First-principles data

At the HSE06 level, AuCrSe2 [P63/mmc] shows a calculated band gap of 1.21 eV.

According to r2SCAN+rVV10, CsCu4Sb2 [Cmmm] has a mean atomic volume of 23.1 Å³/atom.

According to r2SCAN+U+rVV10, Mn3Cl5 [P-3m1] has an enthalpy of formation of -1.48 eV per atom.

According to r2SCAN+rVV10, RbNaTl2Te4 [I422] has an enthalpy of formation of -0.58 eV per atom.

At the PBE level, BiSBr [Pnma] shows a mean atomic volume of 32.0 Å³/atom.

At the PBE level, AgMnCrTe4 [Imma] shows a density of 6.30 g/cm3, a decomposition energy (negative if stable) of -2 meV atom⁻¹, an atomization energy per atom of 3.07 eV per atom and a density of states at the Fermi level of 0.34 per eV per atom.

At the PBE level, PrSiB3 [P4/mbm] shows a G of 91 GPa and a modulus of elasticity of 225 GPa.

According to r2SCAN, YOs3B2 [Imma] has a mean atomic volume of 13.3 Å³/atom.

According to r2SCAN+rVV10, LuAuTe2 [Pna21] has a magnetic moment of 0.00 Bohr magnetons per atom.

At the r2SCAN+U level, CoPdF4 [P21/c] shows a density of 5.22 g/cm3 and a decomposition energy (negative if stable) of 11 meV atom⁻¹.

At the r2SCAN+D4 level, Bi2Ge2Po2Te3 [P3m1] shows a density of 7.78 g/cm3 and a decomposition energy (negative if stable) of 48 meV atom⁻¹.

According to r2SCAN+rVV10, TlInI2 [Pmma] has an enthalpy of formation of -0.62 eV per atom.

According to HSE06, strontium carbodiimide [I4/mcm] has a calculated band gap of 4.26 eV.

At the r2SCAN level, La2OS2 [P21/c] shows a mean atomic volume of 22.8 Å³/atom.

According to PBE, DyRhSi [Pnma] has a density of 8.99 g/cm3, a decomposition energy (negative if stable) of -12 meV atom⁻¹ and a density of states at the Fermi level of 0.49 per eV per atom.

Measurements on BaCO3 (Pnma) find a bulk modulus of 50.4 GPa (witherite, single crystal, 298 K, high-pressure X-ray diffraction). At the r2SCAN level, witherite (barium carbonate) [Pnma] shows a bulk modulus of 54 GPa.

At the r2SCAN level, neodymium oxysulphide(01-11) [P-3m1] (remark: 4f levels left out) shows an ionization potential of 5.22 eV.

In the lab, KPd2O3 (R-3m) shows a volume of 16.66 Å³/atom (293 K, diffraction). At the PBE level, KPd2O3 [R-3m] shows a mean atomic volume of 17.2 Å³/atom.

At the HSE06 level, barium lutetium tantalate [Fm-3m] shows a calculated band gap of 5.05 eV.

At the r2SCAN+U+rVV10 level, Rb2MnF5 [P4/mmm] shows a mean atomic volume of 18.3 Å³/atom.

At the r2SCAN level, ScNiAs [P-62m] shows a density of 6.51 g/cm3, a decomposition energy (negative if stable) of 39 meV atom⁻¹, an atomization energy per atom of 4.90 eV per atom and a density of states at the Fermi level of 0.27 per eV per atom.

At the r2SCAN level, UO [R-3m] shows an enthalpy of formation of -2.56 eV per atom.

According to HSE06, lead aluminate [Ama2] has a calculated band gap of 4.96 eV.

At the PBE level, Li2MgCl4 [Fd-3m] shows a magnetic moment of 0.00 Bohr magnetons per atom.